Calculated properties

formula & space group & system & method & remark & result & measured \\
\hline
CIn$_{2}$Te & Cm & - & revPBE+D3(BJ) & - & calculated electronic band gap 0.0 eV & - \\
BiI$_{6}$Sb & R3 & two-dimensional crystal, layer count 1 & HSE06 hybrid DFT & - & IP 6.7 eV & - \\
GeO$_{7}$SiY$_{2}$ & Cm & N substitutional on O (site 5 of 5), substitution level 1/21 & DFT (PBE) & - & total magnetization of the cell 1 Bohr magnetons & - \\
Ba$_{2}$BiCl$_{2}$O$_{4}$Sb & Amm2 & - & r2SCAN meta-GGA & doubtful: it includes the strain energy of another functional's geometry & mixing energy relative to BaSbO$_{2}$Cl and BaBiO$_{2}$Cl in the Cmcm structure -1.422 meV/atom & - \\
N$_{4}$Sn$_{3}$ & P31c & C substitutional on N (site 4 of 4), substitution level 1/16 & DFT (PBEsol) & - & energy of substitution 3.0 eV & - \\
ordered RuGe$_{0.5}$Si$_{0.5}$(001) surface & P2$_{1}$ & 14.5 Å thick layer & LAK & - & electron work function 4.4 eV & - \\
1T-CrTe$_{2}$ & - & - & DFT-LDA & - & electronic density of states near the Fermi level (within about 0.2 eV) 0.515 states/eV per atom; mean Fermi velocity ⟨v$_{F}$⟩ 5.097 10⁵ m/s; spin polarisation in the vicinity of the Fermi level 49.22 %; max. atomic spin moment m$_{s}$ 2.852 Bohr magnetons & - \\
L10 PdNi & P4/mmm & (110) surface, 11.3 Å film & DFT (PBEsol) & - & magnetic moment per atom 0.6 μB per atom & - \\
BiSbTe$_{3}$ & R3m & - & PBE+D3(BJ) & - & V/N 32 Å³/atom & - \\
As$_{5}$PSi$_{6}$ & - & two-dimensional crystal & DFT (PBEsol) & - & average distance from each atom to its closest neighbor 2.341 angstrom; separation of the outermost nuclei along the surface normal 4.887 angstrom; average distance d$_{avg}$ from P to the 3 nearest atoms 2.294 angstrom; average distance d$_{avg}$ from As to the 3 nearest atoms 2.386 angstrom & - \\
delafossite AgInO2 & R-3m & - & HSE06 hybrid DFT & - & calculated electronic band gap 1.6 eV & band gap 1.9 eV (α, delafossite) \\
2H-WTe2 & P63/mmc & sheet, 2 layers & DFT (PBE) & - & CBM depth below vacuum 3.6 eV & - \\
ordered Ge$_{0.375}$Si$_{0.625}$ & Pmm2 & neutral Si-site vacancy (next to 2 Ge and 2 Si), +1.5% biaxial strain in the (001) plane, 32-atom supercell & DFT (PBEsol) & - & average displacement of first-nearest-neighbor atoms away from the defect site -0.124 angstrom; maximum host-atom displacement Δr$_{max}$ 0.220 angstrom & - \\
C$_{2}$HfTa & R-3m & - & DFT (PBE) & - & cell parameter a 3.216 angstrom; unit-cell parameter c 15.82 angstrom & - \\
alpha-KHF2 & I4/mcm & neutral K vacancy, 32-atom cell & DFT (PBEsol) & - & total magnetization of the cell 1 Bohr magnetons; max. atomic spin moment m$_{s}$ 0.042 Bohr magnetons & - \\
In4Sb2AsP & P-42m & - & DFT (PBE) & - & maximum phonon frequency at Γ (simulation cell) 261.7 cm^-1; mixing energy relative to In$_{4}$Sb$_{3}$As and In$_{4}$AsP$_{3}$ in the P-43m structure 25.18 meV/atom & - \\
Hg4ZnSe5 & R3m & - & PET-OMAD-S (machine-learned potential) & - & heat of formation -0.3 eV atom⁻¹ & - \\
Sr2CuO3 & Immm & - & MACE-MPA-0 (machine-learned potential) & - & V/N 15 Å³/atom & volume 14.54 Å³/atom (diffraction) \\
NbScSi$_{2}$(100) surface & Pmn2$_{1}$ & 7.3 Å thick layer & DFT (PBEsol) & - & electron work function 3.9 eV & - \\
HfMoN2 & P-6m2 & neutral N vacancy, 36-atom cell, from the pure elements & SevenNet-l3i5 (machine-learned potential) & - & formation energy 2.3 eV & - \\
FeIn$_{2}$S$_{4}$ & I4$_{1}$/amd & Au substitutional on Fe, substitution level 1/4 & DFT (PBE) & - & cell parameter a 7.586 angstrom; unit-cell parameter c 10.72 angstrom; average distance from the dopant site to its 4 nearest neighbors 2.488 angstrom; change in average atomic volume 1.636 % & - \\
CaTi2S4 & P2/m & - & DFT (PBEsol) & - & electronic density of states near the Fermi level (within about 0.4 eV) 0.545 states/eV per atom & - \\
PbCl2-type F$_{2}$Sr & - & - & GLLB-SC & - & calculated E$_{g}$ (direct) 12.94 eV & - \\
PtSn4-type IrSn$_{4}$(001) surface & - & 12.6 Å thick layer & PET-OMat-S (machine-learned potential) & - & surface energy 0.8 J m-2 & - \\
ordered In$_{0.4}$Al$_{0.6}$P & Imm2 & - & MACE-MPA-0 (machine-learned potential) & - & heat of formation -0.5 eV atom⁻¹ & - \\
PRuSc & P-62m & - & DFT (PBEsol) & - & electronic density of states near the Fermi level (within about 0.4 eV) 0.358 states/eV per atom & - \\
Ba3AlAs3 & Cmce & neutral As vacancy (next to 2 Al), 28-atom cell & DFT (PBE) & doubtful & total magnetization of the cell 0.000 Bohr magnetons; max. atomic spin moment m$_{s}$ 0.000 Bohr magnetons & - \\
pyrite FeS$_{2}$ & Pa-3 & Co substitutional on Fe, substitution level 1/8 & DFT (PBE) & - & energy of substitution 0.5 eV & - \\
CdMgO$_{4}$Zn$_{2}$ & P2/m & - & DFT (PBE) & doubtful & direction-averaged hole mass m$_{h}$ (harmonic mean) 0.702 mₑ & - \\
N$_{2}$NbTi & I4$_{1}$/amd & - & DFT-LDA & doubtful: it includes the strain energy of another functional's geometry & heat of formation -2.0 eV atom⁻¹ & - \\
ZnSiN2 & R3m & neutral Si vacancy, 28-atom cell & r2SCAN meta-GGA & doubtful: the moment doesn't fit the electron count, so bands are partly filled on this k-mesh & total magnetization of the cell 1.265 Bohr magnetons; max. atomic spin moment m$_{s}$ 0.798 Bohr magnetons & - \\
ordered ZnS$_{0.5}$Se$_{0.5}$(010) surface & Pmc2$_{1}$ & 6.8 Å thick layer & PBE0@PBE & - & CBM depth below vacuum 3.2 eV & - \\